SevenNet-l3i5 (machine-learned potential) predicts that Ti2SeS (space group Pmm2) (+2.4% biaxial strain in the (010) plane) has a V/N of 16.9 Å^3/atom.
When PtGa2 (Fm-3m) is measured, the volume is 17.21 Å³/atom (diffraction). PET-MAD-S 1.6 (machine-learned potential) predicts that PtGa2 (space group I4/mcm) has a V/N of 16.3 Å^3/atom.
LAK gives KPb2SbF2 (space group P-6m2) (under 2 GPa) a theoretical VBM–CBM gap of 0.00 eV.
DFT (r2SCAN) gives MgZn5O6 (space group Cm) (+0.8% biaxial strain in the (001) plane) a theoretical VBM–CBM gap of 1.51 eV.
DFT (LDA) predicts that Na4Mn4PAs3 (space group P4mm) (+1.6% (100) biaxial strain) has a largest atomic spin magnetic moment of 3.738 Bohr magnetons.
PBE+D3(BJ) predicts that alpha-ZrNCl (space group Pmmn) has a bulk modulus B0 of 42 GPa.
MACE-MPA-0 (machine-learned potential) predicts that Ga3ScO6 (space group Cm) (-3.6% biaxial strain in the (001) plane) has a strain energy of 28.20 meV per atom and a mean in-plane stress σ∥ (positive = tensile) of -10.86 GPa.
In the lab, Tl (hexagonal) shows a band gap of 0 eV (metallic, no gap). LAK gives face-centered cubic Tl a theoretical VBM–CBM gap of 0.00 eV.
DFT (PBE) gives tungsten molybdenum nitride (WMoN2) (space group Imm2) a DOS near EF (about ±0.4 eV) of 0.555 states/eV per atom.
DFT (LDA) predicts that AuCu I has a DOS near EF (about ±0.2 eV) of 0.316 states/eV per atom.
DFT (PBEsol) gives aluminum gallium oxide (Al3GaO6) (space group Cm) (-1.5% (010) biaxial strain) an effective mass of electrons of 0.35 m0.
DFT (PBE) gives half-Heusler ScPdSb (remark: doubtful: the gap is so narrow that the bands may be inverted) a hole eff. mass (directional harmonic avg.) of 0.294 m0.
r²SCAN+rVV10 predicts that WGeC2 (space group P3m1) has a DOS near EF (about ±0.4 eV) of 0.320 states/eV per atom.
LAK predicts that Al4P3Sb (space group Cm) (shear strain of +2.4% between the [010] and [001] directions) has a theoretical smallest valence-to-conduction band gap at the same k-point of 1.341 eV.
DFT (PBE) gives Ti8CN3 (space group C222) (+3% (001) biaxial strain) a DOS near EF (about ±0.4 eV) of 0.513 states/eV per atom.
PBE+D3(BJ) predicts that 1T-TiSe2 (space group P-3m1) (-2.4% biaxial strain in the (0001) plane) (remark: without LO-TO splitting) has a top zone-centre optical mode of 326 cm-1.
DFT (PBEsol) predicts that Mg2SnSiN4 (space group C2) (remark: doubtful) has a hole eff. mass (directional harmonic avg.) of 4.149 m0.
Stillinger-Weber (force field) gives Zn5S2Se2Te (space group I-4m2) (+1% uniaxial strain parallel to [001]) a strain energy of 0.460 meV per atom and a uniaxial tensile stress (negative in compression) of 0.637 GPa.
SevenNet-0+D3(BJ) (machine-learned potential) gives ZnGeN2 (space group R3m) a heat of formation of -0.16 eV atom⁻¹.
Measurements on SnSSe (alloy, P-3m1) find a band gap of 1.59 eV (nanostructure, diffuse reflectance). HSE06@PBE predicts that SnSSe (space group Cm) (+2% uniaxial strain along [010], other dimensions held) has a theoretical VBM–CBM gap of 1.32 eV.
MACE-MPA-0 (machine-learned potential) gives Sr5Sb3O12 (space group P-1) a heat of formation of -2.39 eV atom⁻¹.
PW91 predicts that Mg4SSeTe2 (space group Pm) (under 1.5 GPa) has a theoretical VBM–CBM gap of 1.92 eV.
DFT (PBE) predicts that zinc gallium selenide (ZnGa2Se4) (space group I-4) (at the lattice parameters of ZnIn2Se4) (remark: doubtful) has an average ε∞ of 7.623 and an orientationally averaged refractive index in the long-wavelength limit of 2.761.
DFT (PBEsol) gives scandium indium aluminum nitride (Sc2In2AlN5) (space group Cm) a heat of formation of -0.93 eV atom⁻¹.